Simulation summary

[r2SCAN+D3(BJ)] HgSbAs (space group C2/m): E_f = 0.11 eV/atom
[optPBE-vdW] NiCu2Co2 (space group P-1), P-1 ordering, 50% unlike pairs (remark: doubtful: it includes the strain energy of another functional's geometry): E_f = 0.13 eV/atom
[r2SCAN+rVV10] Sn2ScNaO6 (space group P4/mmm): E_f = -2.14 eV/atom
[PET-OMAD-S (machine-learned potential)] In5AlP4Sb2 (space group P3m1): E_f = -0.15 eV/atom
[DFT (PBEsol)] GaY2Sc2As5 (space group R-3m): E_f = -1.11 eV/atom
[DFT (PBEsol)] CuIrC4 (space group Cmmm): E_f = 2.12 eV/atom
[MACE-MPA-0 (machine-learned potential)] CoTaGe (space group P4222): E_f = -0.08 eV/atom
[N12] Rb3FeH6 (space group Fm-3m): E_f = 0.04 eV/atom
[DFT (PBEsol)] Ag2KPSe4 (space group I222): E_f = -0.35 eV/atom
[DFT (PBEsol)] Ga2AlIn3N3Sb3 (space group P31m): E_f = 0.06 eV/atom
[DFT (PBEsol)] VTiMnTe4 (space group Cm) (remark: not the ground state): E_f = -0.39 eV/atom
[DFT (r2SCAN)] UAs (space group P63/mmc): E_f = -0.86 eV/atom [lab value: UAs (Fm-3m): formation enthalpy = -234.3 kJ/mol (298.15 K, National Bureau of Standards selected thermochemical value)]
[hybrid DFT (HSE06)] PtNiTa6 (space group Pm-3): E_f = -0.28 eV/atom
[MACE-MPA-0 (machine-learned potential)] GeSn4S7Se3 (space group P3m1) (remark: doubtful: it includes the strain energy of another functional's geometry): E_f = -0.31 eV/atom
[DFT (PBEsol)] GaPdCr6 (space group Pm-3): E_f = 0.05 eV/atom
[AM05] Ag4La5Si (space group P4/mmm) (remark: doubtful: it includes the strain energy of another functional's geometry): E_f = -0.22 eV/atom
[DFT (LDA)] Hf2NbSe2Te4 (space group P3m1) (remark: doubtful: it includes the strain energy of another functional's geometry): E_f = -0.66 eV/atom
[DFT (r2SCAN)] In2Pd2Au7 (space group Immm): E_f = -0.21 eV/atom
[RPA@r2SCAN] VRu2MoN4 (space group P3m1): E_f = 0.03 eV/atom
[hybrid DFT (HSE06)] C40 Al2W: E_f = -0.01 eV/atom
[DFT (PBEsol)] PbLiRbF6 (space group P312): E_f = -2.43 eV/atom
[DFT (r2SCAN)] Mo3Ti2Zr2N7 (space group R3m): E_f = -1.16 eV/atom
[SevenNet-l3i5 (machine-learned potential)] K3MgZn2P3O12 (space group C2): E_f = -2.24 eV/atom
[OFR2] Ni5Ag2Sb (space group I4/mmm) (remark: doubtful: it includes the strain energy of another functional's geometry): E_f = 0.05 eV/atom